orthorhombic NiGe (space group Pnma), -1% biaxial strain in the (001) plane by r2SCAN meta-GGA => V/N 13 A^3/atom [experiment: unstrained NiGe (Pnma): volume 13.40 Å³/atom (diffraction)]
tetragonal Al2Co2Ti (space group I4/mmm) by GGA-PBEsol => bulk modulus 153 GPa
tetragonal In4TaHf (space group P4/mmm) by GGA-PBEsol => bulk modulus 94 GPa
Al4NP3 (space group Amm2) by MACE-MPA-0 (machine-learned potential) => θD^el 535.5 K
HfZr2S2Se4 (space group P3m1), +1.5% biaxial strain in the (0001) plane, other dimensions held by PBE0 => computed energy gap 1.8 eV
tetragonal In4BaGeSi2 (space group P4/mmm), on the lattice of BaMg4GeSi2 by r2SCAN meta-GGA => DOS near EF (about ±0.2 eV) 0.487 states/eV per atom
tetragonal AlZnPdRh (space group P4mm), -1.5% uniaxial strain along [110] by PET-MAD-S 1.6 (machine-learned potential) => V/N 14 A^3/atom
rhombohedral PbCdLi2Br6 (space group R3) by GGA-PBEsol => computed minimum vertical band gap 3.101 eV
tetragonal GaBP2 (space group P-4m2) by r2SCAN meta-GGA => hole conductivity effective mass (directional harmonic mean) 0.244 m_e
orthorhombic Al2GaP2As (space group Imm2) by PET-OMAD-S (machine-learned potential) => V/N 21 A^3/atom
hexagonal MoZnN2 (space group P63/mmc) by HSE06 hybrid DFT => computed energy gap 1.0 eV
monoclinic Hg3SSeTe (space group Cm) by r2SCAN meta-GGA => V/N 30 A^3/atom
tetragonal CuZr2H2 (space group I4/mmm) by SevenNet-0 (machine-learned potential) (remark: without LO-TO splitting) => highest phonon wavenumber at q = 0 (without LO–TO splitting) 1011 1/cm
BaV2PdO8 (space group P-3), +2% biaxial strain in the (11-20) plane, other dimensions held by PBEsol+DMFT => maximum dynamically screened moment of a d shell in the paramagnetic state 0.029 μB, largest instantaneous d-shell moment m_inst 1.108 μB
tetragonal Pt4Ti3 (space group I4/mmm), +1.6% uniaxial strain along [100] by r2SCAN meta-GGA => V/N 16 A^3/atom
monoclinic SnIrSe4 (space group C2/m), +1.6% biaxial strain in the (100) plane, other dimensions held by vdW-DF-cx => DOS near EF (about ±0.2 eV) 0.657 states/eV per atom, strain energy 5.696 meV per atom, direction-averaged in-plane stress σip (positive for tension) 2.324 GPa